Compound, Symmetry, Case, Method, Result, experiment
Cl2O6Te5Th6, I4mm, -, r²SCAN+rVV10, E_hull (compound itself excluded from the hull) 29 meV atom⁻¹, -
Cl2OsRe2S4, C2/m, -, PBE, calculated density 4.55 g/cc; E_hull (compound itself excluded from the hull) -22 meV atom⁻¹; cohesive energy 4.96 eV atom⁻¹, -
HfU2, P6/mmm, -, r2SCAN, ΔEf 0.08 eV atom⁻¹, -
B4Ni3, Immm, -, PBE, calculated density 6.53 g/cc; E_hull (compound itself excluded from the hull) 151 meV atom⁻¹; cohesive energy 5.67 eV atom⁻¹; DOS(EF) 0.45 per eV per atom, -
SrPt3Al4, P4/mmm, no spin, r2SCAN, calculated density 8.61 g/cc; cohesive energy 5.17 eV atom⁻¹; DOS(EF) 0.41 per eV per atom, -
B8Ir5Na4Pd3, P2, -, r2SCAN, mean atomic volume 14.4 A^3/atom, -
CoVMoO6, P-421m, -, r2SCAN, calculated Eg^dir 0.33 eV, -
thorium monosulfide (ThS), Fm-3m, -, PBE, calculated bandgap energy 0.00 eV, "band gap 0 eV (a metal, no gap)"
D03 LaMg3, -, -, PBE, mean atomic volume 26.5 A^3/atom, volume 26.29 Å³/atom (diffraction)
Ag2F11Ho3, Pm, -, r2SCAN, mean atomic volume 14.1 A^3/atom, -
HLiSbY, P-6m2, -, PBE, ΔEf -0.78 eV atom⁻¹, -
RhSnZr, Pnma, -, r2SCAN, mean atomic volume 19.4 A^3/atom, -
delafossite copper gallium oxide, R-3m, -, r2SCAN, total magnetic moment per atom 0.00 μ_B/atom, -
copper uranate (CuUO4), P21/c, -, r²SCAN+U, mean atomic volume 13.1 A^3/atom, -
AuEuSb, P63/mmc, -, r2SCAN, ΔEf -0.99 eV atom⁻¹, -
MgO6Te2Zn, R3, -, PBE, total magnetic moment per atom 0.00 μ_B/atom, -